crystal	symmetry	system	functional	remark	mean atomic volume [A^3/atom]	measured
Pb5Ge11	P3m1	-	PET-OMat-S (machine-learned potential)	-	29.9	-
VTaC2	R-3m	+0.75% uniaxial strain along [0001]	TPSS	-	10.2	-
AlGaInN3	Cc	-	SevenNet-0+D3(BJ) (machine-learned potential)	-	12.3	-
MoW2O9	Cmmm	(001) plane strained biaxially by -1.5%	DFT (PBEsol)	-	14.6	-
MnCo3Fe4	P4/mmm	-	MACE-MPA-0 (machine-learned potential)	-	11.6	-
Zn2AsI	P-6m2	under an applied pressure of 0.5 GPa	DFT (PBEsol)	-	21.5	-
ordered Ge0.5Si2.5N4	I-4	(100) plane strained biaxially by +4.5%	GFN1-xTB (tight binding)	-	11.1	-
TiGe2TaO6	Fm-3m	-	AM05	-	12.0	-
LuBiTi2O6	P4/mmm	at 2 GPa	r2SCAN meta-GGA	-	11.8	-
VCrS4	P-6m2	-	PBE+D3(BJ)	-	15.9	-
Zn5Hg2S6Te	R3m	(0001) plane strained biaxially by -2%	r²SCAN+D3(BJ)	-	21.6	-
half-Heusler BiNiY	-	-	revPBE	-	23.0	-
ZnFeTe2	P-4m2	(001) plane strained biaxially by +1.2%	rev-vdW-DF2	-	25.2	-
AlGa2As3	Cm	ordered, space group Cm, 44% unlike pairs	PET-OMat-S (machine-learned potential)	-	23.7	-
AlIn2AsSb2	P3m1	(0001) plane strained biaxially by +0.8%	MACE-MPA-0 (machine-learned potential)	-	31.9	-
wurtzite AlSb	P63mc	+0.5% biaxial strain in the (11-20) plane	DFT (PBE)	-	30.5	unstrained AlSb (F-43m): volume = 28.86 Å³/atom (diffraction)
rutile TiO2	P42/mnm	+1.5% biaxial strain in the (001) plane	DFT (PBE)	-	10.9	unstrained TiO2 (P42/mnm): volume = 10.38 Å³/atom (diffraction)
L12 ScAl3	Pm-3m	at 12 GPa	PET-MAD-S 1.6 (machine-learned potential)	-	15.3	-
Pb2ScSbO6	Imm2	-	PET-MAD-S 1.6 (machine-learned potential)	-	13.6	-
CoRu	P3m1	(0001) plane strained biaxially by -1%	r2SCAN meta-GGA	doubtful	12.1	-
AlMoTiC	P-3m1	-	PET-OMat-S (machine-learned potential)	-	13.7	-
ordered W0.875Mo0.125	P-4m2	-1% [110] uniaxial strain	EAM (force field)	-	16.5	-
Co6WTa	P-6m2	-	SevenNet-l3i5 (machine-learned potential)	-	11.8	-
Sn2GeSi5	Cmm2	-	PET-OMat-S (machine-learned potential)	-	24.2	-